* tetragonal SrAl₂Te₄ (space group P4/nbm, No. 125), -3% biaxial strain in the (110) plane, other dimensions held: GGA-PBEsol (remark: doubtful) static dielectric constant 11.8
* orthorhombic hafnium diselenide (space group Pbca, No. 61): GGA-PBEsol (remark: doubtful) static dielectric constant 29.2 [measured: HfSe2 (P-3m1): static permittivity 38.2 (in the basal plane, infrared reflectivity)]
* cubic TiIrBi (space group F4̄3m, No. 216): GGA-PBEsol (remark: doubtful) static dielectric constant 30.3
* orthorhombic Ca₆HfSe₅S₃ (space group Fmm2, No. 42): r2SCAN+D3(BJ) static dielectric constant 11.5
* monoclinic CsRbK₂Au₂Sb₂ (space group Pm, No. 6): GGA-PBEsol (remark: doubtful) static dielectric constant 13.6
* B1 barium oxide, at 2 GPa: LDA static dielectric constant 74.3 [measured: BaO (Fm-3m) at ambient pressure: static permittivity 34 (298 K)]
* rhombohedral MgPbF₆ (space group R3̄, No. 148), on the lattice of CdPbF6: GGA-PBEsol static dielectric constant 6.0
* InAl2N3 (space group P3m1), +1.5% biaxial strain in the (10-10) plane: GGA-PBEsol (remark: doubtful) static dielectric constant 10.5
* orthorhombic AgCNS, -1% biaxial strain in the (001) plane: r²SCAN static dielectric constant 7.6
* tetragonal Li₂MgGeTe₄ (space group I4̄, No. 82): GGA-PBEsol static dielectric constant 9.4
* orthorhombic Lu₃GaO₆ (space group Cmc2₁, No. 36), at 12 GPa: r²SCAN static dielectric constant 11.4
* CaMgO2 (space group Pmmn): GGA-PBEsol static dielectric constant 22.9
* monoclinic PbCO₂Cl (space group C2/m, No. 12), +2% biaxial strain in the (010) plane, other dimensions held: GGA-PBEsol static dielectric constant 27.9
* orthorhombic Ca₂MgSe₃ (space group Immm, No. 71): r2SCAN+D3(BJ)-ATM static dielectric constant 18.9
* monoclinic Mg₃Zn₃SnO₈ (space group C2/m, No. 12), on the lattice of Mg3Zn3GeO8: GGA-PBEsol static dielectric constant 12.9
* scheelite-type CaMoO4 (space group I41/a), +2% biaxial strain in the (001) plane: GGA-PBEsol static dielectric constant 12.7 [measured: unstrained CaMoO4 (scheelite, tetragonal, I41/a): static permittivity 10.79 (ceramic, microwave dielectric measurement)]